DFT results

crystal, space group, theory, remark, mean atomic volume [Å^3/atom], lab value
cubic cadmium selenide (CdSe), Fm3̄m, PBE, -, 24, CdSe (P63mc): volume = 28.05 Å³/atom (diffraction)
monoclinic HfZrSe₂Te₂, Pm, PBE+D3(BJ), -, 26, -
diamond (carbon), -, PBE+D2, -, 6, "volume = 5.67 Å³/atom (293 K, diffraction)"
monoclinic aluminum phosphate (AlPO₄), P2₁, MACE-MPA-0 (machine-learned potential), -, 16, "AlPO4 (P3221): volume = 12.88 Å³/atom (298 K, diffraction)"
beta-TaNO, P21/c, MACE-MPA-0 (machine-learned potential), -, 11, volume = 10.76 Å³/atom (diffraction)
monoclinic Hf₂TiSnO₈, Cm, RPBE, -, 14, -
monoclinic Si₃C₂Ge, C2, PBEsol, -, 13, -
tetragonal Ir₃Rh, I4/mmm, PET-MAD-S 1.6 (machine-learned potential), -, 14, -
orthorhombic BiSbCl₈, Immm, LDA, "doubtful: the cells may differ in a second way, such as a distortion that only some of them made, so their differences needn't come from the stated change", 26, -
rhombohedral Sn₂STe, R3̄m, PET-OMAD-S (machine-learned potential), -, 27, -
NiCo2Si6, Immm, MACE-MPA-0 (machine-learned potential), -, 13, -
FeSi-type ruthenium monosilicide, -, r2SCAN, -, 13, -